DFT results

Formula  Symmetry  System  Method  Result  measured
Sn3GeSi2  Cm  -  r²SCAN  cell parameter a 14.15 Å; b lattice parameter 4.250 Å; cell length c 6.057 Å; mass density 4.880 g/cm3; ⟨dNN⟩ 2.528 Å; interaxial angle β in the conventional cell 115.0 deg  -
Ti2WHfO8  P-4m2  -  r²SCAN  cell parameter a 3.905 Å; cell length c 9.345 Å  -
Al2S3 (dialuminum trisulfide)  I41md  substitutional Br on the S site (3-fold site), substitution level 1/24  r²SCAN  cell parameter a 6.766 Å; cell length c 10.58 Å; mean dopant–neighbour distance over the 3 closest atoms 2.587 Å; volumetric strain based on volume per atom 0.658 %  -
FeB4 (iron tetraboride)  P63/mmc  -  GGA-PBEsol  cell parameter a 2.854 Å; cell length c 9.944 Å  -
tetragonal trizinc diphosphide  -  substitutional Cd on the Zn site (site 2 of 3), substitution level 1/24  r²SCAN  cell parameter a 8.074 Å; cell length c 11.37 Å; mean dopant–neighbour distance over the 4 closest atoms 2.597 Å; volumetric strain based on volume per atom 1.386 %  -
Ge8SSe3Te4  Pm  substitutional As on the Te site (site 4 of 4), substitution level 1/8  r2SCAN+rVV10  cell parameter a 8.355 Å; b lattice parameter 3.986 Å; cell length c 11.68 Å; mean dopant–neighbour distance over the 6 closest atoms 2.805 Å; volumetric strain based on volume per atom -2.725 %  -
MnMgF4  C2/c  -  HSE06  cell parameter a 6.952 Å; b lattice parameter 10.93 Å; cell length c 4.968 Å; mass density 3.703 g/cm3; ⟨dNN⟩ 2.000 Å; interaxial angle β in the conventional cell 132.5 deg  -
K2TcF6 (potassium hexafluorotechnetate(IV))  P-3  -  r²SCAN  cell parameter a 5.755 Å; cell length c 4.556 Å  -
YNiAl3  Pnma  -  r²SCAN  cell parameter a 8.114 Å; b lattice parameter 4.026 Å; cell length c 10.60 Å; mass density 4.382 g/cm3; ⟨dNN⟩ 2.523 Å; minimum atomic pair distance r_min 2.340 Å  a = 8.153 Å (polycrystal, X-ray powder diffraction, on the paper's own axes)
PtZr2Si2  P4/mbm  -  r²SCAN  cell parameter a 6.381 Å; cell length c 4.130 Å  -
Heusler AlRu2Nb  -  substitutional W on the Nb site, substitution level 1/8  r²SCAN  cell parameter a 6.143 Å; mean dopant–neighbour distance over the 8 closest atoms 2.633 Å; volumetric strain based on volume per atom -0.546 %  -
BiAg3Se4  C2/m  substitutional S on the Se site (next to 4 Ag and 2 Bi), substitution level 1/16  r²SCAN  cell parameter a 11.00 Å; b lattice parameter 8.064 Å; cell length c 4.167 Å; mean dopant–neighbour distance over the 6 closest atoms 2.789 Å; volumetric strain based on volume per atom -0.861 %  -